With GW (G₀W₀@PBEsol), we obtain for cubic double perovskite Ba2YNbO6 a theoretical smallest direct gap of 4.573 eV. Measurements on it find a band gap of 3.8 eV (powder, diffuse reflectance).
With B3LYP, we obtain for RbCaI3 (Pnma, No. 62) a theoretical smallest direct gap of 4.937 eV.
Calculations on SiO2 (Fd-3m, No. 227) (-1% biaxial strain parallel to (110)) with DFT (PBE) yield a theoretical smallest direct gap of 5.376 eV. In experiments on unstrained SiO2 (P42/mnm), the optical gap is 8.75 eV (single crystal, 290 K, optical absorption threshold).
Calculations on TiZrS4 (P-3m1) with hybrid DFT (HSE06) yield a theoretical smallest direct gap of 1.158 eV.
Calculations on SrGaGeH (P3m1, No. 156) (lattice parameters set to CaGaGeH values) with DFT (PBEsol) yield a theoretical smallest direct gap of 0.569 eV.
Calculations on ZnSe (-2.25% (110) biaxial strain, out-of-plane dimension fixed) with HSE06@PBE yield a theoretical smallest direct gap of 2.523 eV. As measured, unstrained ZnSe (F-43m) has a band gap of 2.58 eV (298 K).
Calculations on Ba2ZrTiO6 (P4/mmm, No. 123) (+2% uniaxial deformation along [001]) with GLLB-SC yield a theoretical smallest direct gap of 4.501 eV.
With HSE06@PBE, we obtain for InY2AlN4 (P3m1, No. 156) (-0.5% biaxial strain parallel to (0001)) a theoretical smallest direct gap of 2.109 eV.
With HSE06@PBE, we obtain for a 2D form of GeTe a theoretical smallest direct gap of 1.031 eV.
Calculations on stannite Cu2CdGeSe4 (+0.75% biaxial strain parallel to (110)) with DFT (r2SCAN) (remark: doubtful: the gap is so narrow that the bands may be crossed or inverted) yield a theoretical smallest direct gap of 0.097 eV. Experiment gives unstrained Cu2CdGeSe4 (tetragonal stannite, I-42m) a band gap of 1.2 eV (single crystal, 300 K, optical absorption).
Calculations on Sc2InAlO6 (P-6m2, No. 187) (lattice parameters set to Sc2YAlO6 values) with SCAN yield a theoretical smallest direct gap of 3.050 eV.
With GW (G₀W₀@LDA), we obtain for MgZnO2 (P3m1, No. 156) a theoretical smallest direct gap of 3.703 eV. In the lab, MgZnO2 (alloy, P63mc) shows a band gap of 4.5 eV (film).
With GW (G₀W₀@LDA), we obtain for wurtzite ZnS (+2.4% uniaxial deformation along [11-20]) a theoretical smallest direct gap of 3.356 eV. Experiment gives unstrained ZnS (2H, P63mc) a band gap of 3.91 eV (2 K, gap at Gamma).
With HSE06@PBE, we obtain for KLiSnN2 (P-4m2, No. 115) (-0.5% biaxial strain parallel to (100)) a theoretical smallest direct gap of 1.724 eV.
With PBE+D3(BJ), we obtain for a sheet of InSbSeTe2 a theoretical smallest direct gap of 0.910 eV.
With DFT (PBEsol), we obtain for Sr2ZrSnO6 (I4/m, No. 87) (-0.8% biaxial strain parallel to (100)) a theoretical smallest direct gap of 4.176 eV.